Computed values

According to DFT-r2SCAN, U$_2$Pa$_2$C$_3$ in C2/m has a modulus of elasticity in shear of 54 GPa and a Young's modulus (Y) of 135 GPa. According to r²SCAN+U, Cs₃KFeCrO₈ in P3m1, No. 156 has a modulus of elasticity in shear of 13 GPa and a Young's modulus (Y) of 34 GPa. According to r²SCAN+rVV10, V$_2$MnK$_2$O$_7$ in C2/c has a modulus of elasticity in shear of 27 GPa and a Young's modulus (Y) of 68 GPa. At the DFT-r2SCAN level, Y$_2$O$_2$Te (yttrium oxytelluride) in C2/c shows a modulus of elasticity in shear of 32 GPa and a Young's modulus (Y) of 82 GPa. At the r²SCAN+rVV10 level, Hf$_2$AsTe$_2$ in R$\bar{3}$m shows a modulus of elasticity in shear of 28 GPa and a Young's modulus (Y) of 70 GPa. According to DFT-r2SCAN, SmNiB4 in I4/mmm has a modulus of elasticity in shear of 153 GPa and a Young's modulus (Y) of 363 GPa. According to DFT-r2SCAN, SrIn in Fdd2 has a modulus of elasticity in shear of 20 GPa and a Young's modulus (Y) of 49 GPa. At the r²SCAN+U level, Li3Ag4Fe2Cr3O16 in Cm shows a modulus of elasticity in shear of 25 GPa and a Young's modulus (Y) of 68 GPa. According to r²SCAN+U, VZnCuO$_4$ in R$\bar{3}$ has a modulus of elasticity in shear of 19 GPa and a Young's modulus (Y) of 54 GPa. According to DFT-r2SCAN, LaRuOsB2 in F222 has a modulus of elasticity in shear of 63 GPa and a Young's modulus (Y) of 170 GPa. According to DFT-r2SCAN, CaTaB4 in P6/mmm has a modulus of elasticity in shear of 197 GPa and a Young's modulus (Y) of 445 GPa. At the r²SCAN+rVV10 level, TaW2As3 in P-6m2 shows a modulus of elasticity in shear of 118 GPa and a Young's modulus (Y) of 299 GPa. According to r²SCAN+rVV10, Te$_2$Se in C2 has a modulus of elasticity in shear of 15 GPa and a Young's modulus (Y) of 36 GPa. At the DFT-r2SCAN level, CoFeP$_2$ in P2$_1$/c shows a modulus of elasticity in shear of 145 GPa and a Young's modulus (Y) of 356 GPa. According to r²SCAN+rVV10, CdHgTe$_2$ in P$\bar{4}$m2 has a modulus of elasticity in shear of 13 GPa and a Young's modulus (Y) of 36 GPa. According to r²SCAN+rVV10, Be$_4$MgSe$_5$ in P2$_1$ has a modulus of elasticity in shear of 42 GPa and a Young's modulus (Y) of 105 GPa. According to DFT-r2SCAN, RbB2AsO6 in I-42d has a modulus of elasticity in shear of 53 GPa and a Young's modulus (Y) of 130 GPa. At the r²SCAN+rVV10 level, In$_2$NaS$_3$ in Immm shows a modulus of elasticity in shear of 35 GPa and a Young's modulus (Y) of 88 GPa. At the r²SCAN+rVV10 level, TiCu$_2$Te$_3$ in Pmmn shows a modulus of elasticity in shear of 15 GPa and a Young's modulus (Y) of 37 GPa. According to DFT-r2SCAN, CuLi₂S₄V in P4̄2m, #111 has a modulus of elasticity in shear of 10 GPa and a Young's modulus (Y) of 25 GPa. According to r²SCAN+rVV10, wurtzite BAs in P63mc has a modulus of elasticity in shear of 140 GPa and a Young's modulus (Y) of 316 GPa. When BAs (cubic, F-43m) is measured, the Young's modulus is 388 GPa (single crystal). When BAs (zinc blende, F-43m) is measured, the shear modulus is 128 GPa (single crystal, from measured elastic constants). At the DFT-r2SCAN level, LiBa3Ca4 in R-3m shows a modulus of elasticity in shear of 5 GPa and a Young's modulus (Y) of 13 GPa. According to DFT-PBEsol, PdMgLa$_4$ in F$\bar{4}$3m has a modulus of elasticity in shear of 17 GPa and a Young's modulus (Y) of 46 GPa. According to DFT-r2SCAN, Li$_3$PS$_4$ (lithium thiophosphate) in Pna2$_1$ has a modulus of elasticity in shear of 13 GPa and a Young's modulus (Y) of 33 GPa. In experiments on Li3PS4 (amorphous), the Young's modulus is 17 GPa (75Li2S-25P2S5 glass, approximate, compression stress-strain curve). According to r²SCAN+D4, CuGaC$_4$N$_4$ in P$\bar{4}$3m has a modulus of elasticity in shear of 4 GPa and a Young's modulus (Y) of 12 GPa. At the DFT-r2SCAN level, Al$_6$Mg$_5$O$_{14}$ in P$\bar{1}$ shows a modulus of elasticity in shear of 111 GPa and a Young's modulus (Y) of 279 GPa. At the DFT-r2SCAN level, HfZrO$_4$ (HZO) in Pmma shows a modulus of elasticity in shear of 43 GPa and a Young's modulus (Y) of 121 GPa. According to DFT-r2SCAN, TcRaO$_3$ in Pm$\bar{3}$m has a modulus of elasticity in shear of 104 GPa and a Young's modulus (Y) of 261 GPa. According to DFT-r2SCAN, BeAcSi in P6$_3$/mmc has a modulus of elasticity in shear of 63 GPa and a Young's modulus (Y) of 148 GPa. According to DFT-r2SCAN, Sr$_3$BaCs$_4$Sb$_3$AsO$_{12}$ in P3 has a modulus of elasticity in shear of 19 GPa and a Young's modulus (Y) of 48 GPa. According to r²SCAN+rVV10, TlCs$_2$P$_7$ in Cm has a modulus of elasticity in shear of 6 GPa and a Young's modulus (Y) of 16 GPa. According to DFT-r2SCAN, Pb$_3$O$_4$ (red lead) in Pbam has a modulus of elasticity in shear of 24 GPa and a Young's modulus (Y) of 61 GPa.